Simulation summary

When LiAgGa2S4 (I-42m) is calculated with PET-MAD-S 1.6 (machine-learned potential), the B$_0$ is 56 GPa. When La2CdSi (Pmmm) is calculated with MACE-MPA-0 (machine-learned potential) (remark: doubtful: it relaxed to a cell whose proportions differ from the given one's by over 8%), the B$_0$ is 53 GPa. We ran DFT-PBEsol on orthorhombic Ba$_2$TiSnO$_6$ (Amm2, No. 38) and found that its B$_0$ is 136 GPa. When rhombohedral TiGe$_3$C$_4$ (R3m, No. 160) is calculated with DFT-PBEsol, the B$_0$ is 178 GPa. When orthorhombic NiInSn (Ima2, No. 46) is calculated with PET-OMat-S (machine-learned potential), the B$_0$ is 81 GPa. We ran DFT-PBEsol on rhombohedral Li$_2$TaNbSe$_6$ (R3, No. 146) and found that its B$_0$ is 49 GPa. We ran vdW-DF-C09 on hexagonal AuCd$_5$ (P-62m, No. 189) and found that its B$_0$ is 97 GPa. We ran PET-OMat-S (machine-learned potential) on NaAg4Br5 (I4/mmm) and found that its B$_0$ is 34 GPa. When tetragonal Ta$_2$Ni$_4$Al$_5$Ge (I4/mmm, No. 139) is calculated with DFT-PBEsol, the B$_0$ is 172 GPa. We ran DFT-r2SCAN on monoclinic Mg$_2$Hg$_2$RhNi (C2, No. 5) and found that its B$_0$ is 88 GPa. When orthorhombic HfNbV$_2$C$_4$ (Pmm2, No. 25) is calculated with PET-OMAD-S (machine-learned potential), the B$_0$ is 267 GPa. When monoclinic Cd$_5$ZnS$_4$Te$_2$ (Cm, No. 8) is calculated with PET-MAD-S 1.6+D3(BJ) (machine-learned potential), the B$_0$ is 55 GPa. When trigonal Hf$_3$ZrS$_2$ (P-3m1, No. 164) is calculated with DFT-PBEsol, the B$_0$ is 141 GPa. We ran DFT-PBEsol on tetragonal NaN$_3$ (I4/mcm, No. 140) and found that its B$_0$ is 32 GPa. As measured, NaN3 (C2/m) has a bulk modulus of 17.56 GPa (equation of state). We ran DFT-r2SCAN on monoclinic Na$_2$HgSiSeTe$_3$ (Cm, No. 8) and found that its B$_0$ is 22 GPa. When rhombohedral Y$_3$In$_3$ZrTe$_8$ (R-3m, No. 166) is calculated with DFT-PBEsol, the B$_0$ is 28 GPa. We ran DFT-PBEsol on orthorhombic Rb$_3$AgI$_2$ (Immm, No. 71) and found that its B$_0$ is 10 GPa. We ran DFT-PBEsol on RbSr2TlI6 (R3) and found that its B$_0$ is 15 GPa. We ran PET-OMat-S (machine-learned potential) on eta-Ti3N2 (R-3m) and found that its B$_0$ is 190 GPa. We ran PET-OMat-S (machine-learned potential) on NaSrP (P4/nmm) and found that its B$_0$ is 23 GPa. We ran PET-MAD-S 1.6 (machine-learned potential) on rhombohedral Cs$_3$TlF$_4$ (R3m, No. 160) and found that its B$_0$ is 22 GPa. When Mo2SiP (Pmn21) is calculated with DFT-PBEsol, the B$_0$ is 222 GPa. We ran DFT-PBEsol on monoclinic La$_3$Y$_2$Si$_2$O$_{12}$ (C2/m, No. 12) and found that its B$_0$ is 157 GPa. We ran PET-OMat-S (machine-learned potential) on trigonal RbInAsH (P3m1, No. 156) and found that its B$_0$ is 26 GPa.